DFT results

- BeO6Zn5 [P31m]: MACE-MPA-0 (machine-learned potential) volume 11.4 Å^3/atom
- Hf3TiSe8 [C2/m]: PBE+D3(BJ) volume 23.3 Å^3/atom
- MoWO6 [Amm2]: PBE+U volume 14.5 Å^3/atom
- MoTaW [Cmmm]: DFT (PBE) volume 16.6 Å^3/atom
- Ba2O6SnTi [Fm-3m]: DFT (PBEsol) volume 13.3 Å^3/atom
- Cd2Zn4S3Te3 [Cm]: MACE-MPA-0 (machine-learned potential) volume 26.7 Å^3/atom
- ordered InSb0.75As0.25 [P-43m]: r2SCAN+D4 volume 33.1 Å^3/atom
- ordered Al0.25In0.75Se [P1]: r2SCAN+D3(BJ) volume 26.5 Å^3/atom
- AlCuTa2 [Pmmm]: DFT (PBEsol) volume 15.4 Å^3/atom
- ordered Hf0.5Ti0.5O2 [P2/c]: PET-OMAD-S+D3(BJ) (machine-learned potential) (remark: doubtful: it relaxed to a cell whose proportions differ from the given one's by over 8%) volume 10.1 Å^3/atom
- PdPt4Sr [P-6m2]: DFT (PBE) volume 19.0 Å^3/atom
- AlO6ScY2 [R-3]: MACE-MPA-0 (machine-learned potential) volume 11.7 Å^3/atom
- cubic Cl3CsPb [Pm-3m]: r2SCAN+D3(BJ) volume 36.0 Å^3/atom [lab value: volume 35.22 Å³/atom (diffraction)]
- ordered Hf3Sn0.5Si0.5O8 [C2/m]: SevenNet-0 (machine-learned potential) volume 12.1 Å^3/atom
- Ag2P2Te5S [C2]: DFT (PBE) volume 29.1 Å^3/atom
- F2P2PtZr [Pm]: rev-vdW-DF2 volume 18.6 Å^3/atom